SrMgZrPt2 (I-4m2) by LDA → average DOS within approximately ±0.2 eV of the Fermi level 0.794 states/eV per atom
Co1 Ru1 Ta1 (P6_3/mmc), +1.5% uniaxial strain along [0001] by PBEsol → average DOS within approximately ±0.2 eV of the Fermi level 0.662 states/eV per atom, strain-induced change in total energy 3.701 meV/atom, σ_uniaxial (tensile > 0) 5.765 GPa
P1 Ru1 Sc2 (Amm2) by LDA → average DOS within approximately ±0.2 eV of the Fermi level 0.628 states/eV per atom, average Fermi velocity 3.084 10⁵ m/s
Ag2 Pb1 S2 Te1 (Imm2) by PBEsol → average DOS within approximately ±0.2 eV of the Fermi level 0.236 states/eV per atom, VRH shear modulus G 11.43 GPa, Young's modulus E in the Hill approximation 31.95 GPa, ν (Hill average) 0.398, polycrystalline longitudinal sound velocity 3.268 km s⁻¹, polycrystalline transverse sound velocity 1.348 km s⁻¹
WCoPt (Imm2), -1% uniaxial strain along [010] by HSE06 → average DOS within approximately ±0.2 eV of the Fermi level 0.458 states/eV per atom, average Fermi velocity 6.446 10⁵ m/s, strain-induced change in total energy 1.016 meV/atom, σ_uniaxial (tensile > 0) -2.201 GPa
Au1 Bi2 Ga1 (R3m), at 3 GPa by r2SCAN → average DOS within approximately ±0.2 eV of the Fermi level 0.467 states/eV per atom, average Fermi velocity 6.566 10⁵ m/s
Al1 Pd2 Y1 (P4/mmm), on the lattice of MgYPd2 by PBEsol → average DOS within approximately ±0.2 eV of the Fermi level 0.489 states/eV per atom, average Fermi velocity 6.282 10⁵ m/s, Drude plasma energy ħω_p averaged over directions 5.792 eV, ω_p (basal plane) 5.927 eV, Drude plasma frequency for light polarized along c 5.510 eV, ρ × λ (directional average) 10.07 10⁻¹⁶ Ω m²
PdIn2 (P4/mmm) by optB88-vdW → average DOS within approximately ±0.2 eV of the Fermi level 0.373 states/eV per atom, average Fermi velocity 9.941 10⁵ m/s
Ag1 Ba1 Mg1 (P4/nmm) by r2SCAN+rVV10+SOC → average DOS within approximately ±0.2 eV of the Fermi level 0.788 states/eV per atom
Au3Cu2 (Immm) by r2SCAN → average DOS within approximately ±0.2 eV of the Fermi level 0.262 states/eV per atom
SrAgSi3 (I4mm) by r2SCAN-L → average DOS within approximately ±0.2 eV of the Fermi level 0.241 states/eV per atom
Cu2Sb-type MnAlGe, +1% biaxial strain in the (110) plane by rev-vdW-DF2 → average DOS within approximately ±0.2 eV of the Fermi level 0.617 states/eV per atom, DOS spin polarization near E_F -35.78 %, maximum site-projected spin moment 1.857 Bohr magnetons, strain-induced change in total energy 2.448 meV/atom, average in-plane stress (σ_xx + σ_yy)/2 (tensile > 0) 2.650 GPa; vs experiment: unstrained MnAlGe (P4/nmm): ordered moment 1.4 μB (powder, for Mn, neutron diffraction)
BaAg3Ga (I4mm) by r2SCAN-L → average DOS within approximately ±0.2 eV of the Fermi level 0.523 states/eV per atom
FeB-type HfSi (Pnma), +0.5% biaxial strain in the (100) plane by HSE12s → average DOS within approximately ±0.2 eV of the Fermi level 0.179 states/eV per atom, strain-induced change in total energy 0.829 meV/atom, average in-plane stress (σ_xx + σ_yy)/2 (tensile > 0) 1.498 GPa
Ni1 V1 (Pm-3m) by PBEsol → average DOS within approximately ±0.2 eV of the Fermi level 1.690 states/eV per atom, average Fermi velocity 2.637 10⁵ m/s, DOS spin polarization near E_F 6.22 %, maximum site-projected spin moment 0.731 Bohr magnetons
h-TiAl2, -1% biaxial strain in the (100) plane by HSE03 → average DOS within approximately ±0.2 eV of the Fermi level 0.318 states/eV per atom, strain-induced change in total energy 2.420 meV/atom, average in-plane stress (σ_xx + σ_yy)/2 (tensile > 0) -2.517 GPa
Ge3 Pt2 Si1 (P3m1), on the lattice of Sn2SiGe3 by r2SCAN+rVV10 (remark: doubtful: a control may not isolate what it is meant to, or may not be quite as described) → average DOS within approximately ±0.2 eV of the Fermi level 0.437 states/eV per atom
Ti4 Zn1 (I4/mmm) by r2SCAN+SOC → average DOS within approximately ±0.2 eV of the Fermi level 1.227 states/eV per atom
Cu1 Mo1 Pt1 Ti1 (Pmmm) by WC → average DOS within approximately ±0.2 eV of the Fermi level 0.775 states/eV per atom, average Fermi velocity 3.811 10⁵ m/s
Al1 In2 Zr1 (I4/mmm), on the lattice of ZrIn2Ga by HSE06 → average DOS within approximately ±0.2 eV of the Fermi level 0.258 states/eV per atom, average Fermi velocity 8.235 10⁵ m/s
SrCu2In2 (I4/mmm), on the lattice of SrIr2In2 by HSE06 → average DOS within approximately ±0.2 eV of the Fermi level 0.405 states/eV per atom
Nb2 W3 Zr1 (P4/mmm) by PBEsol → average DOS within approximately ±0.2 eV of the Fermi level 0.977 states/eV per atom, VRH shear modulus G 62.14 GPa, Young's modulus E in the Hill approximation 170.1 GPa, elastic stiffness constant C11 320.8 GPa, elastic stiffness constant C12 171.0 GPa, elastic stiffness constant C13 162.0 GPa
In3 Sb2 (P-3m1) by rev-vdW-DF2 → average DOS within approximately ±0.2 eV of the Fermi level 0.360 states/eV per atom
RhNiSi4 (R-3m) by OFR2 → average DOS within approximately ±0.2 eV of the Fermi level 0.181 states/eV per atom
Ca2 P2 Pd1 Zn1 (P-6m2) by SCAN → average DOS within approximately ±0.2 eV of the Fermi level 0.376 states/eV per atom
Al3 Ni5 (Cmmm) by rVV10 → average DOS within approximately ±0.2 eV of the Fermi level 0.421 states/eV per atom
Hg1 V3 (Pm-3n) by PBEsol → average DOS within approximately ±0.2 eV of the Fermi level 1.566 states/eV per atom, DOS spin polarization near E_F -11.57 %, VRH shear modulus G 52.79 GPa, Young's modulus E in the Hill approximation 144.3 GPa, elastic stiffness constant C11 313.8 GPa, elastic stiffness constant C12 114.0 GPa
ZrCdGa2 (P4/mmm), at 1.5 GPa by WC → average DOS within approximately ±0.2 eV of the Fermi level 0.307 states/eV per atom, average Fermi velocity 7.412 10⁵ m/s
Fe1 In1 Rh2 (P4/mmm), at 6 GPa by SCAN → average DOS within approximately ±0.2 eV of the Fermi level 0.568 states/eV per atom, average Fermi velocity 3.396 10⁵ m/s, DOS spin polarization near E_F -43.54 %, maximum site-projected spin moment 3.372 Bohr magnetons
MoRh2Zn (P4/mmm) by AM05 → average DOS within approximately ±0.2 eV of the Fermi level 0.594 states/eV per atom, average Fermi velocity 5.472 10⁵ m/s
Heusler TiCo2Ga, +1.5% biaxial strain in the (001) plane by LDA → average DOS within approximately ±0.2 eV of the Fermi level 0.841 states/eV per atom, average Fermi velocity 2.309 10⁵ m/s, DOS spin polarization near E_F 7.38 %, maximum site-projected spin moment 0.226 Bohr magnetons, strain-induced change in total energy 2.056 meV/atom, average in-plane stress (σ_xx + σ_yy)/2 (tensile > 0) 2.187 GPa
Au1 C2 Ti4 Zn1 (P-6m2) by r2SCAN (remark: doubtful: the average over energy may be far from the value at the Fermi level itself, and can even change the other way) → average DOS within approximately ±0.2 eV of the Fermi level 0.623 states/eV per atom